First-principles data

* WSSe in P3̄m1, no. 164, -1.5% uniaxial strain along [11-20]: PBE+D3(BJ) lowest optical phonon at the zone centre (negative if imaginary) 27.87 cm⁻¹, mean electronic relative permittivity 12.37, long-wavelength refractive index (mean over directions) 3.518
* Cu2InScO4 in P-3m1: PBEsol calculated band gap 0.8 eV
* ordered Si₂.₅Ge₀.₅N₄ in Cc, no. 9: r2SCAN shortest distance from N to its first shell of neighbours 1.715 Å, longest distance from N to its first shell of neighbours 1.842 Å
* Al₂NP in P3m1, no. 156: PBEsol density 2.747 g/cm³, mean distance to the nearest neighbour 2.050 Å, lattice constant a 3.483 Å, lattice constant c 17.08 Å, mean distance from the Al site to its first shell of neighbours 2.131 Å
* Pb₂SnCd₂Se₅ in R3m, no. 160: PET-MAD-S 1.6 (machine-learned potential) energy of formation -0.6 eV/atom
* BaY₂MnO₅ in Immm, no. 71, +0.8% uniaxial strain along [100]: PBEsol net moment 0.5 μB/atom
* Ti in Im3̄m, no. 229: PBE volume 17 Å³/atom; vs lab value: volume 17.68 Å³/atom (298 K, diffraction)
* ordered W₀.₅Mo₀.₅S₂ in P6̄m2, no. 187, -1.2% uniaxial strain along [11-20]: r²SCAN+rVV10 calculated smallest direct gap 1.729 eV; vs lab value: unstrained W0.5Mo0.5S2 (alloy, P63/mmc): smallest direct gap 1.92 eV (80 K, reflectance)